First-principles data

FePtNi6 (space group P4/mmm), Ag substituting for Pt, 1 in 4 by DFT (PBE) => a 3.612 Å, lattice parameter c 7.182 Å, ⟨d⟩ from the doped site to its 12 NNs 2.611 Å, relative change in volume per atom 0.341 %
RbSr3AsSe2 (space group P4/mmm), Sn-on-As substitution, 1 in 4 by DFT (PBEsol) => a 6.464 Å, lattice parameter c 6.102 Å, ⟨d⟩ from the doped site to its 6 NNs 3.313 Å, relative change in volume per atom 1.748 %
WS2 (tungsten disulfide), Br-on-S substitution in a sheet, 1 in 24 by r2SCAN meta-GGA => a 3.198 Å, thickness between the outermost atoms 3.401 Å, ⟨d⟩ from the doped site to its 3 NNs 2.646 Å, relative change in area per atom 0.977 %
alpha-lithium aluminum hexahydride by r2SCAN meta-GGA => a 7.960 Å, lattice parameter c 9.373 Å; vs experiment: a = 8.071, c = 9.513 Å (rhombohedral, powder, hexagonal setting, quoted experimental data)
Ni3SO6 (space group R3) by DFT (PBE) => a 4.919 Å, lattice parameter c 13.65 Å
ordered Mg0.75Zn0.25Te (space group P-43m) by r2SCAN meta-GGA => a 6.375 Å
Ru (ruthenium) (space group Cmcm) by DFT (PBEsol) => a 2.691 Å, unit-cell edge length b 4.661 Å, lattice parameter c 4.246 Å, calculated density 12.61 g cm⁻³, mean nearest-neighbor separation 2.630 Å, Ru–neighbour distance averaged over the 12 closest atoms 2.661 Å; vs experiment: Ru (hcp, P63/mmc): density 12.41 g/cm³ (298 K)
PtSeTe (space group P3m1) by rev-vdW-DF2 => a 3.943 Å, lattice parameter c 5.033 Å, calculated density 9.845 g cm⁻³, mean nearest-neighbor separation 2.626 Å, avg. interlayer spacing 5.032 Å